| formula | symmetry | method | formation energy [eV per atom] | expt. |
|---|---|---|---|---|
| Ba$_{2}$BeN$_{2}$O$_{2}$Si | No. 53 | r2SCAN+rVV10 | -2.21 | - |
| rock-salt ScSb | Fm-3m | r²SCAN | -1.12 | formation enthalpy -224 kJ/mol (298 K, direct synthesis calorimetry) |
| Sm2TiO5 | Pnma | r²SCAN | -3.69 | - |
| AlLiPt$_{2}$ | No. 225 | r2SCAN+rVV10 | -0.97 | - |
| V2Mo4N7 | P63/mcm | r²SCAN | -0.78 | - |
| B$_{8}$In$_{2}$Ti$_{5}$ | No. 164 | r²SCAN | -0.90 | - |
| Al$_{2}$Mo | No. 180 | r²SCAN | -0.17 | - |
| Y4InTe3 | Pm-3m | r²SCAN | -1.33 | - |